Within GGA-PBEsol, Nb2TiVO8 (Cm, monoclinic) is found to have a volume of 12.5 Å³ per atom.
Within r2SCAN meta-GGA, TiGeO4 (R-3m, rhombohedral) is found to have a mean electron mass of 3.39 electron masses.
Ga4Al2P3As3 (P3m1, trigonal) (+1% uniaxial strain along [11-20]) was studied in GFN1-xTB (tight binding), where its volume equals 22.8 Å³ per atom.
Within PBEsol+U, ScCu2InO4 (C2/m, monoclinic) (+1% biaxial strain in the (010) plane) is found to have a calculated smallest direct gap of 1.355 eV.
Within GFN1-xTB (tight binding), ordered In0.75Al0.25N (Pm, monoclinic) (-2.25% uniaxial strain along [010]) is found to have a volume of 15.9 Å³ per atom.
GeBiGa3Te7 (P3m1, trigonal) was studied in r2SCAN+rVV10, where its volume equals 28.7 Å³ per atom.
Within revTPSS, ordered Sn0.1Ge0.7Si0.2 (R3m, rhombohedral) (+2% biaxial strain in the (0001) plane) (remark: doubtful) is found to have a density of states within about 0.2 eV of the Fermi level of 0.038 states/eV per atom.
Within PBE+D3(BJ), LaSbTe4 (P-6m2) is found to have an energy of formation of -0.42 eV per atom.
Within r2SCAN meta-GGA, AuCuSnSb (P3m1, trigonal) is found to have an energy of formation of -0.06 eV per atom.
MnCoPt (I4mm) was studied in GGA-PBE, where its density of states within about 0.4 eV of the Fermi level equals 1.064 states/eV per atom and its largest spin moment on one atom equals 3.238 μB.
FeTi2S4 (C2/m) (+3% biaxial strain in the (001) plane) was studied in GGA-PBEsol (remark: doubtful: the average over energy may be far from the value at the Fermi level itself, and can even change the other way), where its density of states within about 0.2 eV of the Fermi level equals 0.571 states/eV per atom.
A nanosheet of TaWTe4 was studied in GGA-PBEsol, where its density of states within about 0.2 eV of the Fermi level equals 0.671 states/eV per atom.
InB6P2Sb5 (R3m) was studied in MACE-MPA-0 (machine-learned potential), where its elastic constant C44 equals 3.80 GPa and its Poisson's ratio (Hill average) equals 0.364.
Within vdW-DF-cx, PbRuO4 (Cmmm, orthorhombic) is found to have a density of states within about 0.4 eV of the Fermi level of 0.532 states/eV per atom and a largest spin moment on one atom of 1.117 μB.
CoPd2Ni3 (Amm2, orthorhombic) (-1.2% biaxial strain in the (001) plane) was studied in vdW-DF-cx, where its net moment equals 0.74 μB per atom.
Within PBE+D3(BJ), MgHfO3 (magnesium hafnate) (P4mm, tetragonal) (on the lattice of MgTiO3) is found to have a mean electron mass of 0.39 electron masses.
Within DFT-LDA, LaNiGa2 (Cmmm, orthorhombic) is found to have a density of states within about 0.2 eV of the Fermi level of 0.714 states/eV per atom.
Within SevenNet-l3i5 (machine-learned potential), CoAgBi4 (P21/c) is found to have a volume of 25.8 Å³ per atom.
Within GGA-PBEsol, K4PtNi (R-3m, rhombohedral) (-1% uniaxial strain along [1-100]) (remark: doubtful) is found to have a density of states within about 0.2 eV of the Fermi level of 0.716 states/eV per atom and a largest spin moment on one atom of 0.119 μB.
Within GGA-PBE, TaNbSe5 (Pmm2, orthorhombic) (remark: doubtful: it relaxed to a cell whose proportions differ from the given one's by over 8%) is found to have a hole mass (harmonic mean over directions) of 0.672 m_e.
Within GW (G0W0 from PBE), PbBr2 (plumbous bromide) (Cmce, orthorhombic) is found to have a calculated band gap of 3.69 eV. Measurements on PbBr2 (Pnma) find a band gap of 4.1 eV (8 K, two-photon excitation spectroscopy).
Within PET-OMat-S (machine-learned potential), Cu2InGaSe4 (I-4, tetragonal) (+3% shear strain between [001] and [100]) is found to have an energy relative to the unstrained cell of 2.185 meV/atom and a shear stress of 0.988 GPa.
hcp Ru (P63/mmc) was studied in SevenNet-l3i5 (machine-learned potential), where its volume equals 13.9 Å³ per atom. Experimentally, Ru (P63/mmc) has a volume of 13.55 Å³/atom (diffraction).
YGa2AlN4 (Pm, monoclinic) was studied in r2SCAN meta-GGA (remark: doubtful: it includes the strain energy of another functional's geometry), where its energy of formation equals -1.08 eV per atom.